Ba5Nb4O15 (P-3m1), on the r2SCAN structure
functional: QSGW
calculated minimum direct band gap: 5.44 eV
observed: smallest direct gap = 3.9 eV (powder, diffuse reflectance)

orthorhombic Ag2SO4 (Fddd)
functional: PBE+D3
calculated minimum direct band gap: 1.44 eV

rhombohedral tetracesium lead hexabromide
functional: SCAN
calculated minimum direct band gap: 4.21 eV
observed: optical gap = 3.6 eV (powder, 295 K, diffuse reflectance)

defect chalcopyrite cadmium indium telluride
functional: r2SCANh
calculated minimum direct band gap: 1.84 eV
observed: smallest direct gap = 1.25 eV

CsCuS₆ (P1̄, No. 2)
functional: BLYP
remark: it relaxed far from the starting structure
calculated minimum direct band gap: 1.41 eV
observed: band gap = 2.2 eV

Sr₂ZnSn₂OS₆ (P4̄2₁m, No. 113)
functional: r2SCAN+D4
calculated minimum direct band gap: 2.53 eV
observed: band gap = 3.52 eV

Sm₂Mn₃Sb₄S₁₂ (C2/m, No. 12)
functional: PBE0
remark: 4f levels left out
calculated minimum direct band gap: 2.77 eV
observed: optical gap = 1.5 eV

K2CuNbS4 (Fddd), on the r2SCAN+rVV10 structure
functional: r2SCANh
calculated minimum direct band gap: 3.09 eV

YIG (YIG)
functional: DFT (LDA)
calculated minimum direct band gap: 0.14 eV
observed: band gap = 3.0 eV

ferruccite (NaBF4) (Cmcm)
functional: r2SCAN0
calculated minimum direct band gap: 12.21 eV

pyrite-type osmium diselenide
functional: DFT-HSE06
calculated minimum direct band gap: 0.93 eV

Ba₂YInTe₅ (Cmc2₁, No. 36)
functional: BLYP
calculated minimum direct band gap: 0.75 eV
observed: band gap = 1.36 eV (powder, diffuse reflectance)